compound; symmetry; system; method; remark; result; experiment
tetragonal TiW₂N₃; I4/mmm, #139; -; r2SCAN; -; V/N 10.2 Å³/atom; -
tetragonal Ag₆InSn; P4/mmm, #123; biaxial ε_∥ = +3%, (001) plane; PBE; -; "electronic density of states near the Fermi level (within about 0.2 eV) 0.315 states/eV per atom; mean biaxial stress (tension positive) 1.167 GPa"; -
RuCoSi4; R-3m; at 10 GPa; MACE-MPA-0 (machine-learned potential); -; V/N 13.3 Å³/atom; -
cubic Ir₃In; Pm3̄m, #221; -; rev-vdW-DF2; -; lowest ω_opt(Γ) (< 0 if imaginary) 87.18 cm^-1; -
Pb3ZrTi2O9; P4mm; +0.75% biaxial strain in the (001) plane; MACE-MPA-0 (machine-learned potential); -; "energy difference ΔE with respect to the unstrained lattice 0.642 meV atom⁻¹; mean biaxial stress (tension positive) 0.892 GPa"; -
rhombohedral ScNbTe₃; R3̄, #148; -; PET-OMAD-S (machine-learned potential); without LO-TO splitting; highest Γ-point phonon frequency 265 cm^-1; -
CoPt3Ge2Si2; Pm; -; WC; doubtful: it includes the strain energy of another functional's geometry; heat of formation -0.57 eV per atom; -
cubic AlF₃; -; biaxial ε_∥ = -3%, (001) plane; HSE06; -; calculated minimum direct band gap 11.06 eV; unstrained AlF3 (R-3c): band gap 11.0 eV (approximate value)
VS₂; -; nanosheet; LDA; -; workfunction 5.67 eV; -
BaSrTi2O6; Fm-3m; +1.5% uniaxial strain along [111]; rigid-ion Morse (force field); -; "energy difference ΔE with respect to the unstrained lattice 2.625 meV atom⁻¹; uniaxial stress (tension positive) 4.485 GPa"; -
tetragonal ordered Mg₀.₆Zn₀.₄Se; I4/mmm, #139; -; PBEsol; -; V/N 19.5 Å³/atom; -
orthorhombic Ir₅CoAl₆; Cmmm, #65; -; PBEsol; -; "electronic density of states near the Fermi level (within about 0.4 eV) 0.262 states/eV per atom; electron spin polarization in an energy window around E_F 20.59 %; largest on-site spin moment 0.578 μ_B"; -
theta-Al₂O₃; -; [001] axis strained uniaxially by -1.2%; PBEsol; -; "cell length a 11.88 angstrom; lattice parameter b 2.920 angstrom; c-axis length 5.569 angstrom; mass density 3.607 g/cm³; ⟨d_NN⟩ 1.788 angstrom; shortest Al–neighbor distance in the first coordination shell 1.755 angstrom"; "Al2O3 (C2/m): a = 11.795, b = 2.91, c = 5.621 Å (powder, diffraction structure refinement, on the paper's own axes); unstrained Al2O3 (θ, C2/m): density 3.69 g/cm³"
monoclinic TiNbMo₄; P2/m, #10; P = 6 GPa; r2SCAN; -; "d_max from Ti to its first coordination shell 3.123 angstrom; relative change in volume ΔV/V_0 -2.511 %"; -
monoclinic Cd₄TeSeS₂; Cm, #8; -; MS2; -; heat of formation -0.55 eV per atom; -
hexagonal SrTiO₃; P6₃/mmc, #194; under uniaxial strain of +2% in the [11̄00] direction, other dimensions fixed; rigid-ion Morse (force field); -; "energy difference ΔE with respect to the unstrained lattice 3.755 meV atom⁻¹; uniaxial stress (tension positive) 4.691 GPa"; -